Calculated properties

Formula	Symmetry	System	Theory	Remark	Atomic volume [Å3/atom]	experiment
GeTiCSn	Pmm2, no. 25	-	PBE	-	19.9	-
Cd₃ZnTe₄	Cm, no. 8	-	LDA	-	32.1	-
HfW₂CN₂	P3m1, no. 156	under 12 GPa pressure	PET-OMat-S (machine-learned potential)	-	10.5	-
FeMo₂	P3̄m1, no. 164	P3̄m1 ordered phase, 42% dissimilar pairs	MS2	-	14.3	-
TaPt₂Te₆	C2/m, no. 12	under 4.5 GPa pressure	rev-vdW-DF2	-	24.6	-
WTiSi₂	Pm, no. 6	+0.8% strain applied along the [100] axis	PBEsol	-	14.3	-
LiAc₄HgGe₂	R3̄m, no. 166	+3% strain applied along the [0001] axis	r2SCAN	-	31.4	-
AlBN₂	R3m, no. 160	under 10 GPa pressure	PET-OMat-S (machine-learned potential)	-	8.0	-
PdCoSe₂	R3̄m, no. 166	-	PET-OMat-S (machine-learned potential)	-	18.6	-
TiNbSi₂	Pmmm, no. 47	-	LDA	-	14.6	-
Sb₂Te₃	R3̄m, no. 166	biaxially strained by -1.5% in the (0001) plane	PBE+D3(BJ)	-	31.0	unstrained Sb2Te3 (R-3m): volume 31.24 Å³/atom (diffraction)
ZrWC₂	P6̄m2, no. 187	biaxially strained by -1% in the (0001) plane	PBEsol	-	11.3	-
Ba₂SrSn₃O₉	P4/mmm, no. 123	-	MACE-MPA-0 (machine-learned potential)	-	14.4	-
InGa₃N₄	P3m1, no. 156	-	PBE	-	12.8	-
SiCO₄	Cmmm, no. 65	under 15 GPa pressure	MACE-MPA-0+D3(BJ) (machine-learned potential)	doubtful: it relaxed to a cell whose proportions differ from the given one's by over 8%	7.2	-
TiCu	P6̄m2, no. 187	-	LDA	-	13.2	TiCu (P4/mmm): volume 14.08 Å³/atom (diffraction)
B₆P₅N	Cm, no. 8	-	PBEsol	-	10.5	-
GdCuSb2	P4/nmm	-1.5% biaxial strain in the (100) plane	PBE	-	23.0	-
ZrSSe	P3m1	-	LDA	-	22.2	-
HfTi₃Si₄	Pm, no. 6	+3% strain applied along the [010] axis	revPBE	-	16.0	-
In₃GaPSb₃	Pmm2, no. 25	biaxially strained by +2.25% in the (001) plane	PBEsol	-	31.2	-
HfZrO₄	Pmmn, no. 59	-	MACE-MPA-0 (machine-learned potential)	-	11.5	-
K₂PbAs₂	Ibam, no. 72	-	r2SCAN	-	35.5	-
B2 SiRu	-	biaxially strained by -0.8% in the (001) plane	AM05+SOC	-	12.1	-
Te	P4/mmm, no. 123	-	PBEsol	-	31.0	Te (P3121): volume 33.94 Å³/atom (diffraction)
chalcopyrite ZnGeP₂	I4̄2d, no. 122	-	revPBE+D3(BJ)	-	19.4	volume 20.05 Å³/atom (diffraction)
fluorite TiO₂	-	-	PBE	-	9.4	TiO2 (P42/mnm): volume 10.41 Å³/atom (diffraction)
GaAl3Se4	I-42m	-	PBEsol	-	21.9	-
TaRu₃	Pm3̄m, no. 221	+1% strain applied along the [110] axis	LAK	-	15.2	-
ZrVW	Imma, no. 74	biaxially strained by -1.5% in the (001) plane	PBEsol	-	16.8	-
SrMn₄O₈	R3̄m, no. 166	-	WC	-	12.4	-
HfTiO₄	P4̄m2, no. 115	-	r2SCAN+SOC	-	10.5	-